DFT results

Ge3Si8C (P3m1), As substituting for Si (site 5 of 8), 1 in 32 by N12 (remark: doubtful: it includes the strain energy of another functional's geometry) → ΔE_sub 0.0 eV
HfZr5N3 (Cmmm), neutral Zr vacancy (site 3 of 4), 36-atom cell by DFT-r2SCAN → average outward movement of the atoms coordinating the defect site 0.033 Å, maximum displacement of a host atom from its unrelaxed position 0.106 Å
monoclinic Co4Pd3Mn2 (C2/m) by SevenNet-l3i5 (machine-learned potential) → volume per atom 13 Å³ per atom
cubic YbPt3 (Pm-3m), Fe-for-Pt substitution (FePt), 1 out of 24 by DFT-PBEsol (remark: doubtful: the cells may be in different spin or electronic states, so their differences needn't come from the stated change) → D(E) averaged from about 0.4 eV below to about 0.4 eV above EF 2.909 states/eV per atom, DOS spin polarization near EF -51.26 %, total magnetization of the cell 9.168 μ_B
orthorhombic MnPdAu4Ni6 (Pmm2) by DFT-PBEsol → computed energy gap 0.0 eV
tetragonal ordered Ta1.5Nb0.5Mo (P4/mmm) by DFT-r2SCAN → D(E) averaged from about 0.4 eV below to about 0.4 eV above EF 0.960 states/eV per atom
monoclinic ordered InTe0.5Se0.5 (Cm), As-for-Se substitution (AsSe), 1 out of 9 by HSE06+D3(BJ) (remark: doubtful) → total magnetization of the cell 0.500 μ_B, largest local magnetic moment (spin contribution) 0.103 μ_B
trigonal Ni2AuSn2 (P3m1) by DFT-r2SCAN → volume per atom 17 Å³ per atom
monoclinic SrMg3SnN4 (Cm) by PET-OMAD-S (machine-learned potential) → bulk modulus 99 GPa
WIr2Co (Ama2) by DFT-HSE06 (remark: doubtful) → volume per atom 14 Å³ per atom
trigonal Hf2ZrSiC4 (P3m1), (11-20) slab, thickness t = 5.2 Å by DFT-HSE06 → E_vac − E_CBM 2.8 eV
rhombohedral Sc3S2 (R-3m), neutral S vacancy (VS), Sc-rich limit, 35-atom supercell by vdW-DF3-opt2 (remark: doubtful: it includes the strain energy of another functional's geometry) → defect formation energy 0.4 eV
monoclinic gallium(II) iodide (GaI2) (C2) by DFT-HSE06 → computed smallest direct gap 3.482 eV
TlSe-type In0.5Ga0.5Te, (1 0 0) slab, thickness t = 8.3 Å by DFT-PBEsol → E_vac − E_CBM 4.7 eV
orthorhombic NiPtAl2O8 (Pmmm) by MACE-MPA-0 (machine-learned potential) → volume per atom 10 Å³ per atom
orthorhombic Rb2GeClIBr2 (Immm) by rSCAN → hole effective mass mh* harmonically averaged over directions 0.125 m0
tetragonal Pt4Cu (I4/m), (1 0 0) slab, thickness t = 9.1 Å by DFT (LDA) → work function 5.3 eV
orthorhombic bismuth metasilicate (Cmc21) by AM05 (remark: doubtful: it includes the strain energy of another functional's geometry) → ΔEf -1.8 eV per atom
monoclinic mercuric telluride (HgTe) (C2) by DFT-PBEsol → volume per atom 30 Å³ per atom; vs lab value: HgTe (F-43m): volume = 33.50 Å³/atom (diffraction)
orthorhombic PtPdSi (Pnma), neutral Si vacancy (VSi), cell size N_atoms = 24 by HSE12 → D(E) averaged from about 0.4 eV below to about 0.4 eV above EF 0.224 states/eV per atom
L12-ordered Fe3Pt by DFT-HSE06 → D(E) averaged from about 0.2 eV below to about 0.2 eV above EF 0.680 states/eV per atom, DOS spin polarization near EF -76.24 %, largest local magnetic moment (spin contribution) 3.280 μ_B; vs lab value: ordered moment = 2.7 μB (for Fe)
Zr2Ni2Sn (P42/mnm), neutral Ni vacancy, 40-atom cell by r2SCAN+rVV10 → D(E) averaged from about 0.4 eV below to about 0.4 eV above EF 0.528 states/eV per atom
orthorhombic AgTaS3 (Cmcm), Au-for-Ag substitution (AuAg), 1 out of 6 by r2SCAN-L (remark: doubtful: it includes the strain energy of another functional's geometry) → ΔE_sub 0.3 eV
tetragonal Ti2MnIn (P4/mmm), (1 1 0) slab, thickness t = 6.4 Å by r2SCAN+rVV10 → D(E) averaged from about 0.2 eV below to about 0.2 eV above EF 0.651 states/eV per atom